crystal	space group	theory	result	experiment
Ag2BiSbSe4	Imma	r2SCAN shifted to the HSE06 gap	refractive index at 589 nm for light polarized along a 5.89; real part of the refractive index for E ∥ b at 589 nm 6.13; real part of the refractive index for E ∥ c at 589 nm 6.08	-
trigonal Rb2Ga4O7	P-31m	r2SCAN shifted to the HSE06 gap	n⊥c (λ = 589 nm) 1.88; real part of the refractive index for E ∥ c at 589 nm 1.85	-
monoclinic BaBi2Mo4O16	C2/c	r2SCAN shifted to the HSE06 gap + spin-orbit coupling	real part of the refractive index for E ∥ b at 589 nm 2.30; refractive index (589 nm, 20° from c) 2.31; refractive index for 589 nm light polarised at an angle of 21° to the a-axis 2.36	-
monoclinic Na4CrSbO6	C2	r2SCAN+U shifted to the HSE06 gap	refractive index along c* at a wavelength of 589 nm 1.78; real part of the refractive index for E ∥ b at 589 nm 1.86; refractive index at 589 nm for light polarized along a 1.87	-
triclinic BaPd(IO3)4	P1	r2SCAN shifted to the HSE06 gap	refractive index for 589 nm light polarised at an angle of 12° to the a-axis 1.92; refractive index n at 31° from [010] (λ = 589 nm) 2.01; refractive index (589 nm, 19° from c) 2.11	-
RbCoZrS3	P21/m	r2SCAN shifted to the HSE06 gap	refractive index for 589 nm light polarised at an angle of 25° to the a-axis 2.42; refractive index (589 nm, 48° from c) 2.99; real part of the refractive index for E ∥ b at 589 nm 3.09	-
Tl2SnCl2F2	I4/mmm	r2SCAN+rVV10 shifted to the HSE06 gap	n⊥c (λ = 589 nm) 2.25; real part of the refractive index for E ∥ c at 589 nm 2.47	-
15R-zinc sulphide	R3m	r2SCAN shifted to the HSE06 gap	n⊥c (λ = 589 nm) 2.36; real part of the refractive index for E ∥ c at 589 nm 2.38	ZnS (P63mc): refractive index 2.368 (at 600 nm, along c, 295 K); ZnS (hexagonal, P63mc): refractive index 2.35 (at 633 nm, in the basal plane)
tetragonal PrNdNb2O8	I-4	r2SCAN shifted to the HSE06 gap	n⊥c (λ = 589 nm) 2.12; real part of the refractive index for E ∥ c at 589 nm 2.05	-
ZnBeS2	I-42d	r2SCAN shifted to the HSE06 gap	n⊥c (λ = 589 nm) 2.35; real part of the refractive index for E ∥ c at 589 nm 2.32	-
trigonal LiBaIrF6	P312	r2SCAN shifted to the HSE06 gap + spin-orbit coupling	n⊥c (λ = 589 nm) 1.54; real part of the refractive index for E ∥ c at 589 nm 1.55	-
Sr2ICl3	Amm2	r2SCAN+rVV10 shifted to the HSE06 gap	refractive index at 589 nm for light polarized along a 1.73; real part of the refractive index for E ∥ b at 589 nm 1.69; real part of the refractive index for E ∥ c at 589 nm 1.74	-
monoclinic Li4O(CO3)	Cm	r2SCAN shifted to the HSE06 gap	refractive index (589 nm, 29° from c) 1.47; real part of the refractive index for E ∥ b at 589 nm 1.60; refractive index for 589 nm light polarised at an angle of 21° to the a-axis 1.61	-
triclinic TlPuH2Br8	P-1	r2SCAN+rVV10 shifted to the HSE06 gap	refractive index n at 58° from [010] (λ = 589 nm) 1.86; refractive index (589 nm, 15° from c) 1.98; refractive index for 589 nm light polarised at an angle of 28° to the a-axis 2.11	-
monoclinic LiBrO4·H2O	C2/c	r2SCAN shifted to the HSE06 gap	refractive index for 589 nm light polarised at an angle of 43° to the a-axis 1.67; real part of the refractive index for E ∥ b at 589 nm 1.68; refractive index (589 nm, 21° from c) 1.69	-
orthorhombic KMoF6	Immm	r2SCAN+U shifted to the HSE06 gap	refractive index at 589 nm for light polarized along a 1.43; real part of the refractive index for E ∥ b at 589 nm 1.44; real part of the refractive index for E ∥ c at 589 nm 1.43	-